formula, space group, case, measured, functional, remark, result
BiSbTe3, P2/m, "sheet, 1 layer", -, PBE+D3(BJ), -, EA 4.24 eV
HfGeO4, P2/c, -, -, WC, -, conduction-band effective mass 0.51 m0
CO2, P3_121, "(0001) face, 6.1 Å thick film", -, PBE+D3(BJ), -, E_vac − E_VBM 9.20 eV
rhombohedral Bi2Se3, R-3m, "sheet, 1 layer", -, r2SCAN+rVV10, doubtful: it includes the strain energy of another functional's geometry, E_form -0.39 eV/atom
Li21Al2Ga12, R-3, dopants far apart, -, PET-MAD-S 1.6 (machine-learned potential), -, pair binding energy (negative = bound) -0.003 eV
ordered Al0.5In0.5P, P-4m2, -, -, GGA-PBE, -, average volume per atom 23.4 Å3/atom
Si5GeN8, I-4, -, -, GGA-PBE, doubtful: it includes the strain energy of another functional's geometry, E_form -0.74 eV/atom
CoAg2Cu, C2/m, -, -, EAM (force field), -, lowest Γ-point phonon frequency excluding acoustic modes (imaginary reported as negative) 92.86 1/cm
Co3Ga, P63/mmc, "Li substituting for Ga, 1 in 6", -, GGA-PBEsol, -, substitution energy E_sub 1.36 eV
TaMoS2Te2, P-6m2, "V substituting for Ta, 1 in 4", -, GGA-PBE, -, N(E) within ~0.4 eV of EF 0.506 states/eV per atom; spin polarisation in the vicinity of the Fermi level -10.16 %; total magnetization of the cell 2.219 μ_B; maximum local spin moment 1.427 μ_B
SrAl4, I4/mmm, -, -, PW91, -, N(E) within ~0.4 eV of EF 0.287 states/eV per atom
ScAl2N3, P-3m1, "neutral H interstitial, 36-atom cell", -, GGA-PBE, -, maximum change in position of a host atom 0.075 angstrom
PdNi3, -, "slab cut parallel to the (110) plane, around 8 Å thick, {111} surface in the parent cubic setting, substitutional In on the outermost Pd sites", -, GGA-PBEsol, -, vacuum work function 4.72 eV
KNaTaNbO6, Pmmm, -, -, GGA-PBEsol, -, G_VRH 115.8 GPa; Young's modulus (Voigt–Reuss–Hill average) 291.0 GPa; highest Γ-point phonon frequency of the simulation cell 893.5 1/cm; Poisson's ratio (Voigt–Reuss–Hill average) 0.256; isotropic aggregate VP 7.840 km s⁻¹; isotropic aggregate VS 4.491 km s⁻¹
ordered Sn0.25Ge0.75O2, C2/m, -, -, GGA-PBEsol, -, calculated band gap 1.28 eV
CdHgSe2, P3m1, "(11-20) surface, 8.8 Å film", -, PBE+D3(BJ), -, E_vac − E_VBM 5.67 eV
CaNi2As2, I4/mmm, "(100) surface, 4.1 Å film", -, GGA-PBE, -, average nearest-neighbour interatomic distance 2.394 angstrom; separation of the film's two opposite outermost atomic planes 3.085 angstrom; minimum nearest-neighbour distance 2.291 angstrom
Mg5Ge, R32, "In-on-Mg substitution (next to 3 Ge and 9 Mg), 1/20 substitution", -, RPBE, doubtful, N(E) within ~0.4 eV of EF 0.441 states/eV per atom
w-BN, P63mc, "(11-20) surface, 8.9 Å film", -, WC, doubtful: it includes the strain energy of another functional's geometry, γ_surf 2.80 J/m^2
Ag, Fm-3m, -, volume = 17.06 Å³/atom (diffraction), revPBE, -, average volume per atom 18.4 Å3/atom
chalcostibite CuSbS2, Pnma, "(100) surface, 15.0 Å film", -, r2SCAN meta-GGA, -, average nearest-neighbour interatomic distance 2.335 angstrom; separation of the film's two opposite outermost atomic planes 13.95 angstrom; minimum nearest-neighbour distance 2.179 angstrom
Ge2As2Te5, P-3m1, -, -, HSEsol, -, calculated maximum gap around the Fermi energy 0.526 eV; calculated HOMO-LUMO energy gap ΔEHL 0.526 eV
B2 CoAl, -, -, -, WC, -, N(E) within ~0.2 eV of EF 0.376 states/eV per atom
SnSeS, Imma, -, -, r2SCAN meta-GGA, -, average volume per atom 25.4 Å3/atom